Computed values

Measurements on CuCrS2 (R3m) find an ordered moment of 2.37 μB (for Cr, by neutron diffraction). According to LAK, CuCrS2 (copper chromium disulfide) (No. 160) has a largest spin moment on one atom of 3.038 μB.
According to DFT (PBE), IrCo (No. 166) (+2.4% axial strain in the [0001] direction) has a net magnetic moment of 0.00 μB/atom.
At the HSE06@PBE level, Pb2BiTaO6 (No. 87) shows a calculated band gap of 2.17 eV.
According to DFT (PBE), Sr2TiMnO6 (No. 123) ((001) biaxial strain, ε = +1.6%) (remark: not the ground state) has a volume of 12.0 Å³/atom.
According to mBJ, HfZr2GeO8 (No. 115) (pressure: 16 GPa) has a calculated smallest direct gap of 2.919 eV.
At the DFT-LDA level, a 2D slab of Cs2S (cesium sulfide) shows an electron affinity of 1.24 eV.
At the DFT (PBEsol) level, Fe2Co2Ni (No. 107) shows a lattice constant a of 2.809 Å, a lattice constant c of 13.73 Å, a density of 8.838 g/cm³ and a mean distance to the nearest neighbour of 2.399 Å.
According to DFT (PBE), TiTaNb5Ru7 (No. 38) ([100] axis strained by +2%, remaining dimensions unchanged) has a density of states within about 0.4 eV of the Fermi level of 0.892 states/eV per atom and a uniaxial stress, positive in tension of 6.960 GPa.
According to rev-vdW-DF2, ZrSnS3Se (No. 156) has a mean electron effective mass of 0.55 m_e.
At the DFT-LDA level, CrFeNiCu (No. 99) shows a calculated band gap of 0.00 eV.
According to PBE+D3(BJ), antifluorite sodium sulfide (No. 225) ((001) biaxial strain, ε = +0.5%) has a calculated band gap of 2.63 eV.
According to DFT (PBE), Pt3Zn3Ga2 (No. 6) has a mean distance from the Zn site to its first shell of neighbours of 2.688 Å.
At the DFT (PBEsol) level, ScH2F (P4/mmm) shows a lowest optical phonon at the zone centre (negative if imaginary) of -343.4 cm⁻¹.
According to MACE-MPA-0 (machine-learned potential), Zn2In2O5 (No. 194) has a bulk modulus of 136 GPa.
According to MACE-MPA-0 (machine-learned potential), NbTa2C3 (No. 164) has a formation energy of -0.61 eV/atom.
According to PBE+D3, Cd3SSeTe (No. 156) (remark: without LO-TO splitting) has a highest zone-center phonon frequency of 262 cm-1.